{"formula": "ferroelectric LiO₃Ta", "case": "(0001) in-plane biaxial strain of +1.2%", "xc": "PBE", "static relative permittivity": 48.3, "expt.": "unstrained LiO3Ta (R3c): static permittivity = 43 (298 K)"}
{"formula": "trigonal Au₂Ge₂Te₅", "sg": "P3̄m1", "case": "P3̄m1 ordering, 0% unlike pairs", "xc": "PBEsol", "DOS within ~0.4 eV of EF [states/eV per atom]": 0.464, "ΔE relative to the P3̄m1 ordered structure (29% unlike pairs) [meV/atom]": 2.774}
{"formula": "orthorhombic HfO₆Sr₂Ti", "sg": "Amm2", "case": "applied [001]–[100] shear of +3%", "xc": "PBE", "average nearest-neighbor distance [angstrom]": 2.086, "shortest Hf nearest-neighbour distance [angstrom]": 2.026, "distance from hafnium to the furthest atom in its first coordination sphere [angstrom]": 2.102}
{"formula": "rhombohedral InS₆Sb₃", "sg": "R3m", "xc": "PET-OMAD-S+D3(BJ) (machine-learned potential)", "remark": "without LO-TO splitting", "highest phonon wavenumber at q = 0 (without LO–TO splitting) [cm-1]": 304}
{"formula": "tetragonal Mn₂Ni₃Pt₃", "sg": "P4mm", "xc": "LDA", "DOS within ~0.2 eV of EF [states/eV per atom]": 1.142, "near-EF spin polarization [%]": 24.22, "maximum spin magnetic moment on a single atom [μ_B]": 3.305}
{"formula": "monoclinic B₄N₆ScY", "sg": "Cm", "xc": "r2SCAN", "computed direct band gap [eV]": 2.548}
{"formula": "high tridymite (O₂Si)", "case": "uniaxial [0001] strain of +1.6%", "xc": "PET-OMAD-S (machine-learned potential)", "remark": "without LO-TO splitting", "highest phonon wavenumber at q = 0 (without LO–TO splitting) [cm-1]": 1220, "expt.": "unstrained O2Si (rutile (stishovite), P42/mnm): highest zone-centre phonon = 967 cm⁻¹ (Raman scattering)"}
{"formula": "trigonal GaInPSb", "sg": "P3m1", "xc": "PBEsol", "heat of formation [eV/atom]": -0.04}